Computed values

Q: What does r2SCAN give for PbMgO3 (R3c, rhombohedral)?
A: The volume is 12.1 Å³ per atom.

Task: estimate the r2SCAN result for Nb2FeCo (Cm).
Answer: volume 14.4 Å³ per atom

Task: estimate the r2SCAN+U result for LaNi2NO5 (P1).
Answer: volume 12.6 Å³ per atom

Q: What does r2SCAN+rVV10 give for Cu3As2 (C2/m, monoclinic)?
A: The volume is 16.1 Å³ per atom.

Task: estimate the r2SCAN+rVV10 result for SrGa2BiAs (C2/m, monoclinic).
Answer: volume 27.4 Å³ per atom

Task: estimate the r2SCAN result for Ba2GaSe3 (Cmce, orthorhombic).
Answer: volume 35.0 Å³ per atom

Q: What does r2SCAN give for HfTi7 (Im-3m, cubic)?
A: The volume is 18.3 Å³ per atom.

Q: What does r2SCAN give for ZnInGeN3 (P61)?
A: The volume is 12.6 Å³ per atom.

Task: estimate the r2SCAN result for CuZn3O3 (Cm, monoclinic).
Answer: volume 11.8 Å³ per atom

Task: estimate the r2SCAN+U result for KNiO2 (C2/m).
Answer: volume 17.2 Å³ per atom

Q: What does r2SCAN give for Ni4Mo11N16 (P3m1, trigonal)?
A: The volume is 9.9 Å³ per atom.

Task: estimate the r2SCAN result for Ag2PdAl (F-43m).
Answer: volume 15.8 Å³ per atom

Q: What does r2SCAN give for Sr2Ag2O3 (I4/mmm, tetragonal)?
A: The volume is 18.2 Å³ per atom.

Q: What does r2SCAN give for Ba2Mg3O5 (Cmcm, orthorhombic)?
A: The volume is 14.5 Å³ per atom.

Q: What does r2SCAN+rVV10 give for CoS (P63mc, hexagonal)?
A: The volume is 17.6 Å³ per atom.
Experimentally, CoS (P63/mmc) has a volume of 12.66 Å³/atom (diffraction).

Task: estimate the r2SCAN+rVV10 result for AgAsSe3 (Pna21, orthorhombic).
Answer: volume 27.1 Å³ per atom

Q: What does r2SCAN give for PrCo2Al8 (Pbam, orthorhombic)?
A: The volume is 16.1 Å³ per atom.

Q: What does r2SCAN give for Fe4CoB3 (Cmcm, orthorhombic)?
A: The volume is 8.9 Å³ per atom.

Task: estimate the r2SCAN+rVV10 result for CoGa2Se3 (P3m1, trigonal).
Answer: volume 23.1 Å³ per atom

Task: estimate the r2SCAN result for CoAlSi (P21/m, monoclinic).
Answer: volume 13.4 Å³ per atom

Q: What does r2SCAN give for Mn4FeSiB2 (I4/mcm, tetragonal)?
A: The volume is 10.1 Å³ per atom.

Task: estimate the r2SCAN result for ScGe3N5 (P21/m) (no spin).
Answer: volume 12.4 Å³ per atom

Task: estimate the r2SCAN+rVV10 result for Tl4SnS3 (P21/c, monoclinic).
Answer: volume 28.9 Å³ per atom
In the lab, Tl4SnS3 (P4/ncc) shows a volume of 27.26 Å³/atom (diffraction).

Q: What does r2SCAN+D4 give for CdSb (R-3m)?
A: The volume is 32.9 Å³ per atom.
Measurements on CdSb (Pbca) find a volume of 28.46 Å³/atom (diffraction).

Q: What does r2SCAN+rVV10 give for V2OF2 (P-3m1)?
A: The volume is 10.9 Å³ per atom.

Task: estimate the r2SCAN+rVV10 result for SrHo2O4 (Pnma, orthorhombic).
Answer: volume 14.2 Å³ per atom

Task: estimate the r2SCAN+U result for GaO (Pnnm, orthorhombic) (no spin).
Answer: volume 14.8 Å³ per atom

Task: estimate the r2SCAN+rVV10 result for Mo3As5 (C2/m, monoclinic).
Answer: volume 16.9 Å³ per atom

Q: What does r2SCAN give for Ga4O3 (Pbca, orthorhombic)?
A: The volume is 15.0 Å³ per atom.

Task: estimate the r2SCAN+rVV10 result for Bi2TeSe6 (C2, monoclinic).
Answer: volume 28.3 Å³ per atom

Task: estimate the r2SCAN result for ZnScNb2N5 (R-3m, rhombohedral).
Answer: volume 11.8 Å³ per atom

Task: estimate the PBEsol result for Cr8IrC7 (P-6m2).
Answer: volume 8.6 Å³ per atom